Calculated properties

LDA gives fluorite cadmium fluoride (+0.8% biaxial strain in the (001) plane) a volume of 12.6 Å³ per atom. Experimentally, unstrained CdF2 (Fm-3m) has a volume of 13.03 Å³/atom (diffraction).
GW (G0W0 from PBEsol) predicts that InAlPAs [P3m1] (+1.5% biaxial strain in the (0001) plane) has a calculated smallest direct gap of 1.751 eV.
PBEsol predicts that lutetium dihydride [Fm-3m] (on the lattice of LaH2) has a density of states within about 0.2 eV of the Fermi level of 0.252 states/eV per atom and a mean Fermi velocity of 6.167 10⁵ m/s.
PBEsol predicts that GaY₂ScN₄ [R-3m] has a calculated band gap of 0.50 eV.
r2SCAN predicts that TiNb₂C₃ [Immm] has a density of states within about 0.2 eV of the Fermi level of 0.310 states/eV per atom.
RPBE gives L10 CuAu a calculated band gap of 0.00 eV.
CHGNet 0.3.0 (machine-learned potential) gives AuCu3-type ScIn3 [Pm-3m] a volume of 23.9 Å³ per atom. When it is measured, the volume is 22.18 Å³/atom (diffraction).
PBEsol gives Hg4TeS3 [P-43m] a shear modulus (Hill average) of 13.80 GPa, a Young's modulus (Hill average) of 38.15 GPa, a highest zone-centre vibration of the computed cell of 246.7 cm⁻¹, an energy of mixing from HgTe and HgS in the F-43m structure of 24.06 meV/atom, a Poisson's ratio (Hill average) of 0.383 and a longitudinal speed of sound in a polycrystal of 3.069 km/s.
r2SCAN predicts that VLuSe₄ [I4₁/amd] has a formation energy of -1.11 eV per atom.
PET-OMat-S (machine-learned potential) gives rorisite (CaFCl) [P4/nmm] (-1.5% biaxial strain in the (001) plane) a mean lattice thermal conductivity at 300 K of 2.956 W/(m K), a lattice thermal conductivity across the c axis at 300 K of 3.674 W/(m K), a lattice thermal conductivity along the c axis at 300 K of 1.521 W/(m K) and a mean lattice thermal conductivity at 300 K with a single isotope of each element of 2.978 W/(m K).
PBEsol gives AuCu3-type In₃Y [Pm-3m] (remark: doubtful) a mean Fermi velocity of 6.420 10⁵ m/s.
r2SCAN gives NbSiC₂ [P3m1] (remark: doubtful: the average over energy may be far from the value at the Fermi level itself, and can even change the other way) a density of states within about 0.2 eV of the Fermi level of 0.321 states/eV per atom.